According to PBEsol, tetragonal TaCo₄Al₅ [#123] has a V/N of 12.2 Å³/atom.
At the r2SCAN level, trigonal Co₂PtCu₄Al₃ [#156] shows a V/N of 14.3 Å³/atom.
At the r²SCAN+D3(BJ) level, WSeTe [P-3m1] shows a V/N of 22.9 Å³/atom.
According to r2SCAN, triclinic Ag₂Ga₂SSe₃ [#1] (P1 atomic arrangement with 67% mixed pairs) has a V/N of 23.8 Å³/atom.
According to PBEsol, monoclinic tungsten diarsenide (WAs₂) [#12] (under biaxial strain of +1.6% in the (001) plane) has a V/N of 17.1 Å³/atom.
At the r²SCAN+D3(BJ) level, C6Cl2N2S4 [P21/c] (at 2 GPa) shows a V/N of 15.0 Å³/atom. When C6Cl2N2S4 (P21/c) at ambient pressure is measured, the volume is 16.90 Å³/atom (293 K, diffraction).
According to HSE06, CsRb2CdF5 [Immm] (-2.25% biaxial strain in the (100) plane) has a V/N of 20.8 Å³/atom.
According to MACE-MPA-0 (machine-learned potential), tetragonal InGa₂BP₄ [#115] has a V/N of 19.6 Å³/atom.